Calculated properties

| compound | space group | system | lab value | theory | remark | result |
|---|---|---|---|---|---|---|
| Mn3Fe3Sn2 | P-6m2 | (0001) biaxial strain, ε = -0.5% | - | GGA-PBEsol | - | average volume per atom 13.1 Å3/atom |
| Li3NbO4 (trilithium niobate) | Pnma | using the Li3VO4 cell parameters | - | r²SCAN | doubtful | hole effective mass (harmonic mean over directions) 3.938 m_0 |
| B2 HfPt | - | - | - | RPBE | - | electronic density of states near the Fermi level (within about 0.2 eV) 0.820 states/eV per atom; average Fermi velocity 5.972 10⁵ m/s; Hill-averaged shear modulus GH 32.23 GPa; Young's modulus (Voigt–Reuss–Hill average) 90.92 GPa; second-order elastic constant C11 194.3 GPa; second-order elastic constant C12 156.3 GPa |
| Nb2MnB2 | P4/mbm | non-spin-polarized | - | GGA-PBEsol | - | electronic density of states near the Fermi level (within about 0.2 eV) 0.640 states/eV per atom; energy relative to the FM-initialized state 11.57 meV per Mn atom |
| ScGe2SbTe5 | P3m1 | - | - | rev-vdW-DF2 | - | average volume per atom 29.2 Å3/atom |
| Ti2NF2Cl | Pmmm | - | - | GGA-PBE | - | electronic density of states near the Fermi level (within about 0.2 eV) 0.426 states/eV per atom |
| rutile SnO2 | P42/mnm | +1% uniaxial strain along [001] | - | SevenNet-l3i5+D3(BJ) (machine-learned potential) | - | strain energy per atom 1.033 meV per atom; uniaxial stress σ (positive in tension) 2.660 GPa |
| In5As2Sb3 | I-4m2 | - | - | LDA | - | average volume per atom 31.5 Å3/atom |
| CoPtCu2 | Pmmm | - | - | GGA-PBEsol | - | formation enthalpy 0.06 eV atom⁻¹ |
| PbAl2TiO6 | P4/mmm | at 2.5 gigapascals | - | GGA-PBE | - | average volume per atom 10.1 Å3/atom |
| SnGe7 | P3m1 | - | - | GGA-PBEsol | - | average volume per atom 24.9 Å3/atom |
| Ir2Pd | I4/mmm | -3% [001] uniaxial strain | - | GGA-PBE | - | avg. transverse strain εT 1.013 % |
| hexagonal-diamond germanium | P63/mmc | under +4.5% shear between [1-100] and [0001] | - | GFN1-xTB (tight binding) | - | lowest zone-center optical phonon frequency (negative if imaginary) 48.86 cm⁻¹ |
| β-cobalt metal | - | - | density = 8.8 g/cm³ (fcc, 298 K) | LDA | doubtful | volumetric mass density 9.767 g cm⁻³ |
| PbTiO2S | P4/mmm | - | - | r²SCAN | - | average volume per atom 15.4 Å3/atom |
| WMoSi4 | I41/amd | - | - | GGA-PBE | - | electronic density of states near the Fermi level (within about 0.4 eV) 0.121 states/eV per atom |
| sulvanite-type copper niobium sulfide | - | +2% [001] uniaxial strain, lateral dimensions fixed | - | GGA-PBEsol | - | mean nearest-neighbour distance 2.321 Å; shortest S–neighbor distance in the first coordination shell 2.305 Å; longest S bond length in the first coordination shell 2.355 Å |
| WC (tungsten monocarbide) | R3m | (0001) biaxial strain, ε = -1.2% | - | rev-vdW-DF2 | - | electronic density of states near the Fermi level (within about 0.2 eV) 0.398 states/eV per atom; average Fermi velocity 4.519 10⁵ m/s; strain energy per atom 6.610 meV per atom; direction-averaged in-plane stress σip (positive for tension) -8.681 GPa |
| pyrochlore Lu2Zr2O7 | - | - | - | GGA-PBEsol | - | average volume per atom 12.4 Å3/atom |
| WMoS3Se | - | atomically thin sheet, uniaxially strained in-plane by +1.6%, normal to a shortest lattice vector | - | GGA-PBEsol | - | calculated min. direct gap 1.734 eV |
| B2 CoFe | Pm-3m | - | volume = 11.66 Å³/atom (diffraction) | GGA-PBE | - | average volume per atom 11.5 Å3/atom |
| In3CuS3Te2 | P-62m | - | - | GGA-PBEsol | - | electronic density of states near the Fermi level (within about 0.2 eV) 0.308 states/eV per atom |
| HfWCrC3 | P3m1 | - | - | PET-OMat-S (machine-learned potential) | - | compression modulus 263 GPa |
| SrBaTi2O6 | Amm2 | - | - | MACE-MPA-0 (machine-learned potential) | - | formation enthalpy -3.26 eV atom⁻¹ |
| Ge3Si3N8 | Imm2 | (100) biaxial strain, ε = +1.5% | - | r²SCAN | - | hole effective mass (harmonic mean over directions) 0.756 m_0; strain energy per atom 8.135 meV per atom; direction-averaged in-plane stress σip (positive for tension) 9.841 GPa |
| InAl5N5P | P3m1 | - | - | GGA-PBEsol | - | average volume per atom 12.5 Å3/atom |
| W4Ta3 | C2/m | - | - | LDA | - | electronic density of states near the Fermi level (within about 0.2 eV) 0.526 states/eV per atom |
| InGa2Sb3 | P3m1 | - | - | GGA-PBE | - | formation enthalpy -0.13 eV atom⁻¹ |
| TiMoC2 | R-3m | on the lattice of VMoC2 | - | GGA-PBEsol | - | electronic density of states near the Fermi level (within about 0.2 eV) 0.308 states/eV per atom; average Fermi velocity 5.702 10⁵ m/s |
| C (carbon) | - | atomically thin sheet | - | r²SCAN | without LO-TO splitting | highest phonon wavenumber at q = 0 (without LO–TO splitting) 1598 cm⁻¹ |
| IrAuGe2 | Pmn21 | - | - | GGA-PBEsol | - | electronic density of states near the Fermi level (within about 0.2 eV) 0.325 states/eV per atom |
| Cu4In3GaO8 | P-3m1 | +1.5% biaxial strain in the (0001) plane, other dimensions held | - | MACE-MPA-0 (machine-learned potential) | - | strain energy per atom 4.157 meV per atom; direction-averaged in-plane stress σip (positive for tension) 3.121 GPa |